Simulation summary

DFT (r2SCAN) predicts that CaNa2Ge [Fm-3m] has an average volume per atom of 23.7 Å³/atom.
DFT (r2SCAN) predicts that Ti3Ni4 [I4/mmm] has an average volume per atom of 12.9 Å³/atom. Measurements on Ti3Ni4 (R-3) find a volume of 13.23 Å³/atom (diffraction).
DFT (r2SCAN) gives VSn2Ga3Ca3O14 [P321] an average volume per atom of 13.0 Å³/atom.
SevenNet-l3i5 (machine-learned potential) predicts that SnCu2Te3 [Imm2] (+1% biaxial strain in the (010) plane) has an average volume per atom of 29.7 Å³/atom.
HSE06+D3 gives C8H26B2N4 [P-1] an average volume per atom of 7.4 Å³/atom.
DFT-PBEsol gives BiBaSbO6 [P312] an average volume per atom of 16.5 Å³/atom.
PET-MAD-S 1.6 (machine-learned potential) predicts that Pt4Mo [I4/mmm] has an average volume per atom of 15.3 Å³/atom.
DFT-PBEsol gives PbAg2CaSSe3 [P1] (at 2 GPa) an average volume per atom of 23.2 Å³/atom.